DFT results

Mg7Tl (space group P-6m2, No. 187); LAK; atomic volume 22.8 Å³ per atom
Ta7Co6 (space group R-3m); DFT-PBEsol; atomic volume 13.9 Å³ per atom
Y4SiO8 (space group C2/m, No. 12); DFT-PBEsol; atomic volume 13.5 Å³ per atom
Cu2AlGaTe4 (space group Pc, No. 7); PET-OMat-S (machine-learned potential); atomic volume 28.1 Å³ per atom
HfCo2NiSi5 (space group P3m1), -1.6% uniaxial strain along [0001]; DFT-PBEsol; atomic volume 13.7 Å³ per atom
PbZnTe2 (space group R3m, No. 160), +2% biaxial strain in the (0001) plane; PET-OMat-S+D3(BJ) (machine-learned potential); atomic volume 34.4 Å³ per atom
AlTaO4 (aluminum tantalate) (space group Cmcm, No. 63); DFT-r2SCAN; atomic volume 11.8 Å³ per atom; vs experimental value: AlTaO4 (C2/m): volume 11.73 Å³/atom (diffraction)
Pb3BiO6 (space group R-3, No. 148); BLYP; atomic volume 17.7 Å³ per atom
C12H8AuN5O3 (space group C2, No. 5), +0.75% biaxial strain in the (001) plane; rVV10; atomic volume 11.4 Å³ per atom
Na2AgTl3S6 (space group C2/m, No. 12), +1.5% biaxial strain in the (001) plane; SCAN+rVV10; atomic volume 21.6 Å³ per atom
Fe7Co (space group Pmmm, No. 47); DFT-PBEsol; atomic volume 10.9 Å³ per atom
LaNiSn2 (space group Cmcm), -0.8% biaxial strain in the (001) plane; PET-OMat-S (machine-learned potential); atomic volume 23.6 Å³ per atom